Calculated properties

Compound	Symmetry	System	measured	Theory	Remark	Electron effective mass [m0]
sphalerite-type CdSe	-	-1.6% uniaxial strain along [001]	CdSe (F-43m): electron mass = 0.119 m_e (film, doped, 10.5 nm, 4.2 K, cyclotron resonance)	rSCAN	-	0.09
Na3As-type Na3Sb	-	-	-	PBE+D3(BJ)	-	0.08
GeSiC2	No. 187	-3% uniaxial strain along [1-100], other dimensions held	-	r2SCAN+D3(BJ)	-	0.47
3C-SiC	-	-2% uniaxial strain along [110]	unstrained SiC (zincblende, F-43m): electron mass = 0.31 m_e	GFN1-xTB (tight binding)	-	0.43
Al3P2As	No. 119	-	-	PBEsol	doubtful	0.32
rock-salt LiF	-	-	-	r2SCAN	-	0.88
ZnS	No. 216	on the lattice of ZnSe	unstrained ZnS (cubic, F-43m): electron mass = 0.34 m_e	GLLB-SC	-	0.18
rock-salt LiCl	No. 225	+3.6% biaxial strain in the (001) plane, other dimensions held	-	LDA	-	0.46